- strontium osmium platinum antimonide (SrOs$_3$PtSb$_{12}$) (space group R-3), temperature: 300: PBEsol c-axis lattice thermal conductivity at 300 K (BTE, PBEsol) 5.01 W/m·K
- B1 MgS, temperature: 300, grain: 20: PBEsol c-axis lattice thermal conductivity at 300 K (BTE, PBEsol) 17.61 W/m·K
- cuprite (Cu$_2$O), temperature: 300, grain: 50: PBEsol c-axis lattice thermal conductivity at 300 K (BTE, PBEsol) 2.92 W/m·K [expt.: thermal conductivity 0.0558 W/(cm K) (299.6 K, 99.96% pure, large single crystal)]
- ScAl(BO$_3$)$_2$ (space group R-3), temperature: 300, grain: 20: PBEsol c-axis lattice thermal conductivity at 300 K (BTE, PBEsol) 16.91 W/m·K
- Ta$_7$O$_{16}$(BO$_3$) (space group Pm), temperature: 300: PBEsol c-axis lattice thermal conductivity at 300 K (BTE, PBEsol) 1.35 W/m·K
- cubic AlN (space group F-43m), temperature: 300, grain: 20: PBEsol c-axis lattice thermal conductivity at 300 K (BTE, PBEsol) 288.79 W/m·K [expt.: AlN (P63mc): thermal conductivity 260 W/(m K) (ceramic, >99.8% purity)]
- wulfenite (PbMoO$_4$), temperature: 300: PBEsol c-axis lattice thermal conductivity at 300 K (BTE, PBEsol) 1.27 W/m·K [expt.: thermal conductivity 1.5 W/(m K) (along c)]
- silver zinc tin sulfide (Ag$_2$ZnSnS$_4$) (space group I-4), temperature: 300: PBEsol c-axis lattice thermal conductivity at 300 K (BTE, PBEsol) 1.15 W/m·K
- ReTeS (space group F-43m), temperature: 300: PBEsol c-axis lattice thermal conductivity at 300 K (BTE, PBEsol) 11.36 W/m·K
- Ru$_3$IrSb$_9$Te$_3$ (space group R3), temperature: 300, grain: 50: PBEsol c-axis lattice thermal conductivity at 300 K (BTE, PBEsol) 12.56 W/m·K
- thallium nickel oxide (Tl$_2$Ni$_2$O$_7$) (space group Fd-3m), temperature: 300: PBEsol c-axis lattice thermal conductivity at 300 K (BTE, PBEsol) 5.48 W/m·K
- rutile SnO2 (space group P42/mnm), temperature: 300, grain: 20: PBEsol c-axis lattice thermal conductivity at 300 K (BTE, PBEsol) 49.80 W/m·K [expt.: thermal conductivity 98 W/(m K) (along c, 300 K)]
- mercury zinc telluride (HgZnTe$_2$) (space group I-42d), temperature: 300: PBEsol c-axis lattice thermal conductivity at 300 K (BTE, PBEsol) 1.71 W/m·K
- calcite-type AlBO$_3$ (space group R-3c), temperature: 300, grain: 20: PBEsol c-axis lattice thermal conductivity at 300 K (BTE, PBEsol) 39.28 W/m·K